Computed values

chalcopyrite CuGaSe₂ (I4̄2d), at 1 GPa | PET-OMAD-S (machine-learned potential) | volume: 21.2 Å³ per atom; vs experiment: CuGaSe2 (I-42d) at ambient pressure: volume = 21.76 Å³/atom (293 K, diffraction)
Al1 Ga1 O3 (R3̄) | r2SCAN | volume: 9.1 Å³ per atom
CsSiO6I (P312) | PBEsol+D3 | volume: 16.0 Å³ per atom
Ge2 Mg3 Pt1 Si3 (P6̄2m) | PBEsol | volume: 17.0 Å³ per atom
O3 Sn2 (C2/m), -2% biaxial strain in the (001) plane | LDA | volume: 14.4 Å³ per atom
Ga2 O4 Sc1 Se2 Y1 (I4mm) | SevenNet-0 (machine-learned potential) | volume: 16.6 Å³ per atom
ordered HfSe₀.₅S₁.₅ (P3̄m1) | r2SCAN+D3(BJ) | volume: 23.1 Å³ per atom
Ir2 Si1 (Fm3̄m) | PBEsol | volume: 14.6 Å³ per atom
Mg1 Rh4 Ti1 Zn2 (P4/mmm) | PBEsol | volume: 13.7 Å³ per atom
Nb2PdSi2 (Immm) | r2SCAN+SOC | volume: 15.2 Å³ per atom
wolframite-type NiMoO₄, -2% biaxial strain in the (010) plane | PBEsol (remark: not the ground state) | volume: 10.0 Å³ per atom
Au1 V6 Zn1 (Pm3̄) | HSE06 (remark: doubtful) | volume: 13.8 Å³ per atom
body-centered cubic K, -2% biaxial strain in the (001) plane | MACE-MPA-0 (machine-learned potential) | volume: 74.5 Å³ per atom; vs experiment: unstrained K (Im-3m): volume = 75.62 Å³/atom (diffraction)
Ag2 Ga1 Sr1 (R3̄m), +0.8% uniaxial strain along [1-100] | r2SCAN+D3(BJ)-ATM | volume: 24.0 Å³ per atom
Cu1 In1 Pt2 (Fm3̄m) | LDA | volume: 15.0 Å³ per atom
CaAl2Si2-type BaCd2As2 (P-3m1), at 2 GPa | r2SCAN | volume: 26.8 Å³ per atom